rhombohedral CrCl3; rev-vdW-DF2; volume 21.8 Å³/atom; vs observed: CrCl3 (P3212): volume = 22.60 Å³/atom (diffraction)
(001) monoclinic Hf2Ni2Zn3 surface (C2/m, monoclinic), 11.6 Å thick; HISS+SOC; density of states within about 0.2 eV of the Fermi level 0.363 states/eV per atom
(110) tetragonal Ba2SrMg surface (P4/mmm, tetragonal), 18.3 Å thick; LDA (remark: doubtful: it includes the strain energy of another functional's geometry); surface energy 0.41 J/m2
(11-20) rhombohedral NaCd4As3 surface (R-3m, rhombohedral), 4.4 Å thick; HSE06; calculated band gap 1.19 eV
Sc6WO12 (R-3), Na substituting for Sc, 16.7% Na; MGGAC; net spin moment of the cell 1.997 μB; largest spin moment on one atom 0.622 μB
orthorhombic Ba3AuGa (Fmmm, orthorhombic), neutral V_Ba (4-fold site), 30-site supercell; rev-vdW-DF2; density of states within about 0.4 eV of the Fermi level 0.834 states/eV per atom
cubic YbNiSb (F-43m, cubic), Al_Ni, 1 in every 8 substituted; PET-OMat-S (machine-learned potential); substitution energy 3.22 eV
ZrCuAl (P-6m2), neutral Zr vacancy (site 2 of 2), 36-atom cell; LDA; density of states within about 0.4 eV of the Fermi level 0.705 states/eV per atom